DFT results

Task: estimate the r²SCAN result for Tm2LuScO6 (space group R3) (remark: 4f moments left out).
Answer: net magnetization 0.0 μB/atom

Task: estimate the HSEsol result for BaCu2TiSe4 (space group P2/c).
Answer: formation energy -1.2 eV per atom

Task: estimate the r²SCAN result for the sodium cobalt sulfide NaCo₃S₅ (space group Cmcm).
Answer: net magnetization 0.0 μB/atom

Q: What does r²SCAN give for CuFe(CO₃)₂ (space group P1̄)?
A: The density ρ is 4.20 g cm⁻³, the ΔE vs. competing phases is 7 meV/atom, the crystal binding energy relative to isolated atoms is 5.40 eV per atom and the DOS at the Fermi level is 0.27 per eV per atom.

Q: What does r²SCAN give for the cesium calcium zirconium fluoride Cs₂CaZr₂F₁₂ (space group R3̄m)?
A: The V/N is 20 Å³ per atom.

Task: estimate the r²SCAN result for Ce3GeC (space group Pm-3m).
Answer: net magnetization 0.5 μB/atom

In experiments on Ba2MnS3 (orthorhombic Pnma), the ordered moment is 3.38 μB (single crystal, for Mn, 4 K, single-crystal neutron diffraction).
Q: What does r²SCAN give for the barium manganese sulfide Ba₂MnS₃ (space group C222₁)?
A: The site magnetic moment (max.) is 4.00 Bohr magnetons, the volume magnetization μ_0M is 0.00 T and the ferromagnetic stabilization energy relative to the lowest competing magnetic order is -109 meV per magnetic atom.

Task: estimate the GGA-PBE result for BiPdAuO4 (space group C2/c).
Answer: V/N 13 Å³ per atom

Task: estimate the r²SCAN+rVV10 result for B₂SeS (space group R3m).
Answer: formation energy -0.3 eV per atom

Task: estimate the HSE result for the lithium manganese chromium oxide Li₂MnCrO₄ (space group C2/c).
Answer: theoretical band gap 3.4 eV

Task: estimate the r²SCAN result for LiMgPdSn-type VMnCoAl.
Answer: net magnetization 0.0 μB/atom

Q: What does r²SCAN give for LuAlF6 (space group Fm-3m)?
A: The V/N is 15 Å³ per atom.

Q: What does r²SCAN+U give for the chromium molybdenum oxide CrMoO₄ (space group P1)?
A: The density ρ is 5.54 g cm⁻³ and the DOS at the Fermi level is 0.139 per eV per atom.

Task: estimate the r²SCAN result for the thorium osmium boride ThOs₂B₂ (space group Fddd).
Answer: density ρ 13.89 g cm⁻³, ΔE vs. competing phases -100 meV/atom, crystal binding energy relative to isolated atoms 7.49 eV per atom and DOS at the Fermi level 0.27 per eV per atom

Task: estimate the HSE result for the cadmium indium gallium telluride CdInGaTe₄ (space group I4̄).
Answer: V/N 34 Å³ per atom

Q: What does r²SCAN give for the lutetium platinum boride Lu₂Pt₆B (space group P4/mmm)?
A: The V/N is 16 Å³ per atom.

Q: What does r²SCAN give for the manganese cobalt nitride Mn₆Co₂N (space group I4/mmm)?
A: The formation energy is -0.2 eV per atom.

Experiment gives K3LiSiO4 (P21/c) a volume of 15.41 Å³/atom (diffraction).
Q: What does r²SCAN give for K3LiSiO4 (space group C2)?
A: The V/N is 16 Å³ per atom.

Q: What does HSE give for HfP₂O₆F₂ (space group P3̄m1)?
A: The theoretical band gap is 6.7 eV.

Q: What does r²SCAN give for the thorium rhenium carbide ThRe₃C₂ (space group P6/mmm)?
A: The formation energy is 0.2 eV per atom.

Task: estimate the r²SCAN result for the barium antimonide Ba₃Sb₂ (space group P3̄m1).
Answer: density ρ 4.84 g cm⁻³, ΔE vs. competing phases 19 meV/atom and crystal binding energy relative to isolated atoms 3.51 eV per atom

Task: estimate the r²SCAN result for the lithium scandium copper arsenide Li₂ScCuAs₂ (space group P3m1).
Answer: net magnetization 0.0 μB/atom

Task: estimate the r²SCAN+rVV10 result for In₂BrCl (space group Amm2).
Answer: V/N 30 Å³ per atom

Task: estimate the GGA-PBE result for the iron beryllium boride Fe₂BeB₂ (space group P4/mbm).
Answer: V/N 8 Å³ per atom

Q: What does r²SCAN give for SrAu₃In₃ intermetallic (space group Pmmn)?
A: The V/N is 23 Å³ per atom.

Task: estimate the PBEsol+DMFT at 600 K result for the barium chromium ruthenium oxide Ba₂CrRuO₆ (space group Fm3̄m) (double counting: following, kelvin: 600).
Answer: DMFT magnetic-ion character of the band-edge states (lesser of the two edge values, 0 if there is no gap or a broad band defines it) 33 %

Task: estimate the r²SCAN result for the gadolinium palladium phosphide GdPdP (space group P6₃/mmc).
Answer: site magnetic moment (max.) 7.06 Bohr magnetons, volume magnetization μ_0M 1.43 T, Fermi-level spin polarization magnitude 68 % and ferromagnetic stabilization energy relative to the lowest competing magnetic order 5 meV per magnetic atom

Q: What does r²SCAN+rVV10, harmonic give for LiIrS2 (space group P-3m1) (element: Li)?
A: The lowest zone-centre optical mode frequency calculated with r2SCAN (negative if imaginary) is 176 1/cm, the highest zone-centre mode frequency from r²SCAN, neglecting LO–TO splitting is 347 1/cm, the lowest r2SCAN phonon frequency at zone-boundary points q = G/2 (negative if imaginary) is 42 1/cm, the frequency of the leading phonon instability in r²SCAN (negative, 0 if no mode is unstable) is 0 1/cm, the maximum phonon energy ħω_max (r²SCAN) is 433 1/cm and the ⟨ω_ph⟩ (r2SCAN) is 254 1/cm.

Q: What does GGA-PBE give for the thallium cadmium chloride Tl₃CdCl₅ (space group I4/mcm)?
A: The net magnetization is 0.0 μB/atom.

Task: estimate the HSE result for LiLuGeO4 (space group I-4).
Answer: theoretical band gap 5.8 eV

Task: estimate the GGA-PBE result for the potassium sodium chromium fluoride KNaCr₂F₆ (space group P2₁).
Answer: net magnetization 0.8 μB/atom

Q: What does r²SCAN give for the lithium yttrium zirconium oxide LiYZrO₄ (space group Pbcm)?
A: The net magnetization is 0.0 μB/atom.